Simulation summary

| compound | space group | system | lab value | method | remark | average volume per atom [Å^3/atom] |
|---|---|---|---|---|---|---|
| Ti$_{3}$Si$_{5}$Ge | C2, #5 | - | - | r²SCAN+SOC | - | 14.3 |
| Ru$_{3}$Co$_{2}$Al$_{5}$ | R-3m, #166 | pressurized to 6 GPa | - | PET-OMat-S (machine-learned potential) | - | 12.5 |
| Rh$_{3}$NiAl$_{6}$ | Amm2, #38 | pressurized to 12 GPa | - | CHGNet 0.3.0 (machine-learned potential) | - | 12.8 |
| Sc$_{4}$ZrAg | P4/mmm, #123 | +0.8% isotropic strain within the (001) plane | - | MACE-MPA-0 (machine-learned potential) | - | 23.3 |
| SbGaS$_{2}$Se | Cmc2$_{1}$, #36 | - | - | PBEsol+D3(BJ) | - | 23.4 |
| CdO | Pm-3m, #221 | - | CdO (Fm-3m): volume = 12.95 Å³/atom (diffraction) | M06-SX | - | 12.1 |
| Y$_{5}$Cu$_{4}$Ga | P4/mmm, #123 | pressurized to 2 GPa | - | PBEsol | - | 20.0 |
| PtSiGe | Imma, #74 | - | - | r2SCAN | - | 17.0 |
| SrCa5Se6 | C2/m | - | - | PET-OMat-S (machine-learned potential) | - | 27.3 |
| LiMgBN$_{2}$ | I-4m2, #119 | - | - | HSEsol | - | 12.4 |
| Zn4TeSSe2 | Cm | - | - | PET-OMat-S (machine-learned potential) | - | 24.2 |
| C$_{7}$H$_{6}$ClN$_{3}$O$_{4}$S$_{2}$ | P1, #1 | - | volume = 11.34 Å³/atom (130 K, diffraction) | r²SCAN+D3(BJ)-ATM | doubtful: the cell isn't fully relaxed | 11.3 |
| ZrPtSSe$_{3}$ | Pm, #6 | - | - | HSE06+D3 | - | 22.6 |
| InGa$_{3}$Al$_{3}$As$_{7}$ | R3m, #160 | - | - | PET-OMAD-S (machine-learned potential) | - | 23.6 |
| Ag$_{3}$Mg$_{2}$F$_{7}$ | I4/mmm, #139 | pressurized to 16 GPa | - | r2SCAN | - | 11.0 |
| TiO$_{2}$-II | Pbcn, #60 | - | TiO2 (P42/mnm): volume = 10.41 Å³/atom (diffraction) | PBEsol | - | 10.2 |
| CsCaSbCl$_{6}$ | P312, #149 | - | - | optB88-vdW | - | 35.1 |
| Cs$_{3}$VO$_{2}$S$_{2}$ | Imm2, #44 | - | - | PET-MAD-S 1.6 (machine-learned potential) | - | 31.6 |
| Sn$_{3}$SeTe$_{2}$ | P-3m1, #164 | +0.5% uniaxial deformation along [0001] | - | AM05 | - | 30.2 |
| AuSnSb | P-43m, #215 | - | - | PET-OMAD-S (machine-learned potential) | - | 25.4 |
| Cs$_{3}$Ag$_{2}$Cl$_{3}$IBr | I-4m2, #119 | - | - | PBEsol | - | 37.3 |
| C2N2O6S2 | C2/c | - | - | MACE-MPA-0+D3(BJ) (machine-learned potential) | doubtful: it relaxed to a cell whose proportions differ from the given one's by over 8% | 14.5 |
| IrAgNi2Al4 | I4mm | - | - | r²SCAN-L | - | 13.4 |
| C$_{18}$H$_{10}$F$_{6}$ | P-1, #2 | - | volume = 10.45 Å³/atom (183 K, diffraction) | r²SCAN+D3(BJ) | - | 10.0 |